Simulation summary

- monoclinic ordered Ge0.5Si0.5O2 in #12: DFT (PBEsol) minimum nearest-neighbour distance 1.765 Å
- Cs2SnI6 in Fm-3m, neutral Cs vacancy, 36-atom cell, from the pure elements: r2SCAN+D3(BJ) (remark: doubtful: it includes the strain energy of another functional's geometry) formation energy E_f 5.0 eV
- trigonal ordered Ga0.5Al0.5N in #156, Mg at the Al position, 1 of 9 replaced: HSE06+D3(BJ) theoretical max. energy gap near EF 3.959 eV, theoretical energy gap between occupied and unoccupied states 0.000 eV
- Pt2SSeTe2 in P3m1, sheet, 2 layers: PBE+D3(BJ) (remark: doubtful) work function φ 5.0 eV
- Ge2SbGaTe5 in P3m1, Pb substituting for Sb, 1 in 4: rev-vdW-DF2 density of states within about 0.4 eV of the Fermi energy 0.347 states/eV per atom
- orthorhombic MnCoPdNi(110) slab in #25, film thickness 4.2 Å: DFT (PBEsol) magnetic moment per atom 1.7 Bohr magnetons per atom
- trigonal ordered InSe0.5S0.5 in #164: PET-OMat-S+D3(BJ) (machine-learned potential) GH 16.43 GPa, Young's modulus E in the Hill approximation 42.03 GPa, C11 71.39 GPa, C12 28.17 GPa, C13 15.87 GPa, C33 39.60 GPa
- Ti4AlGeC2 in P-6m2, under -1.2% of biaxial strain in the (0001) plane (on the ordered crystal's own axes): DFT (PBE) density of states within about 0.4 eV of the Fermi energy 0.407 states/eV per atom
- orthorhombic ordered Ta0.25Nb0.75Al3 in #47, Ti at the Nb position (site 2 of 2), 1 of 6 replaced: DFT (PBE) substitution energy 0.1 eV
- CuSn4 in Ccce, (110) surface, 11.3 Å film: DFT (PBEsol) (remark: doubtful: it includes the strain energy of another functional's geometry) surface energy 0.7 J/m2
- tetragonal FeCo4 in #139: EAM (force field) lowest q = 0 optical phonon frequency ν_opt (minus sign if imaginary) 120.4 1/cm
- cubic Cu3TaSe4 in #215: rSCAN theoretical electronic band gap 1.7 eV; vs observed: band gap 2.35 eV (sulvanite)
- orthorhombic Fe2CoNi(110) slab in #47, film thickness 6.1 Å: DFT (PBEsol) surface energy 2.5 J/m2
- monoclinic Ge3C2 in #8: DFT (PBE) average Ge nearest-neighbor distance 2.126 Å
- NiAs-type CrSb(11-20) slab, film thickness 8.0 Å: DFT (PBE) mean nearest-neighbor separation 2.695 Å, distance between the top and bottom atomic planes of the slab 6.274 Å, minimum nearest-neighbour distance 2.680 Å
- MgTa2O6 in P42/mnm: DFT (PBE) unit cell dimension a 4.774 Å, unit-cell parameter c 9.253 Å; vs observed: a = 4.719, c = 9.2 Å (tri-rutile, powder, diffraction)
- monoclinic HfZrTiGeO8 in #3: DFT (PBE) (remark: doubtful: it includes the strain energy of another functional's geometry) formation energy from the elements -2.8 eV per atom
- orthorhombic CaBe2Ge2 in #67: DFT (PBE) density of states within about 0.4 eV of the Fermi energy 0.152 states/eV per atom
- orthorhombic MnVO4(100) slab in #65, film thickness 9.4 Å: DFT-LDA (remark: doubtful: it includes the strain energy of another functional's geometry) surface energy 1.3 J/m2
- rhombohedral Y2ScAlO6 in #148: DFT (PBE) static relative permittivity 26
- tetragonal HfO2(100) slab, film thickness 7.1 Å: vdW-DF-cx theoretical electronic band gap 3.7 eV; vs observed: bulk HfO2 (monoclinic, P21/c): band gap 5.8 eV
- trigonal Mg2SnS3(10-10) slab in #164, film thickness 9.8 Å: WC VBM depth below vacuum 4.1 eV
- rhombohedral NaBiS2(11-20) slab in #166, film thickness 4.0 Å: DFT (PBEsol) theoretical minimum direct band gap 2.523 eV; vs observed: NaBiS2 (alloy, Fm-3m): band gap 1.4 eV (nanostructure, optical absorption)
- MgZnO2 in P3m1, (11-20) surface, 6.5 Å film: DFT (PBE) electron affinity 3.1 eV